Computed values

Calculations on monoclinic TlGaSe2 with r²SCAN+rVV10, corrected for spin-orbit coupling yield an E_form of -0.63 eV/atom.
Calculations on rock-salt EuO with LAK yield an E_form of -2.93 eV/atom. Measurements on it find a formation enthalpy of -589.9 kJ/mol (cubic, 298 K).
With BEEF-vdW, we obtain for LaFe4Sb12 in Im-3 an E_form of -0.14 eV/atom.
Calculations on rock-salt TiC with BEEF-vdW, with its ensemble's spread yield an E_form of -0.81 eV/atom. When it is measured, the formation enthalpy is -184.5 kJ/mol (298 K).
Calculations on Heusler Pd2HfGa with HSE06, corrected for spin-orbit coupling yield an E_form of -0.86 eV/atom.
Calculations on B6 Br1 K3 O10 in R3m with r²SCANh yield an E_form of -2.56 eV/atom.
Calculations on Al1 Sc2 in P63/mmc with DFT (LDA) yield an E_form of -0.36 eV/atom.
Calculations on Bi1 Gd1 Pd1 in F-43m with revPBE+D3 yield an E_form of -0.92 eV/atom.
With DFT-HSE06, we obtain for 1:2 ordered perovskite Ba3MgNb2O9 an E_form of -3.02 eV/atom.
Calculations on In1 Sb1 with PBE0 yield an E_form of -0.25 eV/atom. Experiment gives it a formation enthalpy of -30.5 kJ/mol (zincblende, 300 K).
With LAK, we obtain for Nowotny–Juza LiZnN an E_form of -0.35 eV/atom. When it is measured, the formation enthalpy is -137 kJ/mol (powder, high-temperature oxide melt drop solution calorimetry).
Calculations on Heusler Ni2MnSn with PET-OMATPES (a learned potential that was trained on r²SCAN), at its own relaxed structure and not DFT's yield an E_form of -0.28 eV/atom. When it is measured, the formation enthalpy is -119 kJ/mol (give or take 0.03, by high-temperature direct reaction calorimetry).
Calculations on tetragonal TlS in I4/mcm with vdW-DF2 yield an E_form of -0.28 eV/atom. As measured, it has a formation enthalpy of -52.72 kJ/mol (298 K).
With rev-vdW-DF2, we obtain for Ba2 Gd1 In1 Te5 in Cmc21 an E_form of -1.34 eV/atom.
Calculations on B4 W1 in P63/mmc with BLYP yield an E_form of -0.17 eV/atom.
With revTPSS, we obtain for O4 W1 Zn1 in P2/c an E_form of -1.88 eV/atom. In experiments on it, the formation enthalpy is -1235 kJ/mol (298 K).